How well do first-principles methods describe ZnTe (F-43m)?

Electron mass. Experiment gives 0.12 m_e (average weighted mass), 0.122 m_e (cubic), 0.13 m_e and 0.124 m_e (conduction band edge). Calculations give 0.114 m_e with HSE06, 0.093 m_e with PBEsol+D3(BJ), 0.165 m_e with mBJ, 0.095 m_e with revPBE, 0.088 m_e with PBE+D4, 0.081 m_e with RPBE, 0.114 m_e with LAK, 0.085 m_e with LDA, 0.085 m_e with PBEsol, 0.061 m_e with LDA (VWN), 0.081 m_e with WC, 0.104 m_e with MS2, 0.114 m_e with r2SCAN and 0.08 m_e with PBE.

Hole mobility at 300 K. In the lab it is 100 cm²/(V s) (298 K), 74 cm²/(V s) (295 K, Hall mobility, Hall effect and current-voltage measurements) and 75 cm²/(V s) (300 K, Hall mobility, Hall effect). Calculations give 167.1 cm²/(V s) with PBEsol on HSE06 bands + SOC.

Formation energy. Measurements give -120 kJ/mol, or -0.624 eV/atom (formation enthalpy, zincblende (B3), 298 K) and -28.5 kcal/mol, or -0.618 eV/atom (formation enthalpy, 298 K). Calculations give -0.611 eV/atom with HSE06, corrected for spin-orbit coupling, -0.324 eV/atom with revPBE+D3, -0.531 eV/atom with HSE06+D3, -0.401 eV/atom with LDA, -0.62 eV/atom with HSE06, -0.674 eV/atom with B3LYP, -0.565 eV/atom with PET-MAD-S 1.6+D3(BJ) (machine-learned potential), -0.414 eV/atom with AM05, -0.455 eV/atom with optB88-vdW, -0.468 eV/atom with PBE, -0.632 eV/atom with PBE0, -0.56 eV/atom with rSCAN, -0.493 eV/atom with OFR2 and -0.385 eV/atom with vdW-DF-cx.